Calculated properties

DFT (r2SCAN) gives Ge1 N2 Sr2 [Cmce] a bulk modulus of 67 GPa.

r2SCAN+rVV10 gives Hg1 I4 Zr1 [C2/c] a formation energy of -0.80 eV/atom.

r2SCAN+rVV10 predicts that C6H13Cl3CoN2 [P21] has a volume of 9.9 Å³/atom. In the lab, it shows a volume of 10.27 Å³/atom (293 K, diffraction).

DFT (r2SCAN) predicts that Al1 Mn2 Pd4 Sn1 [R-3m] has a quadrupole coupling size (Al) of 1.17 MHz, a highest NQR line (Al) of 0.350 MHz, a field gradient Vzz (Sn) of -0.55 ×10²¹ V/m² and a field gradient's asymmetry (Sn) of 0.00.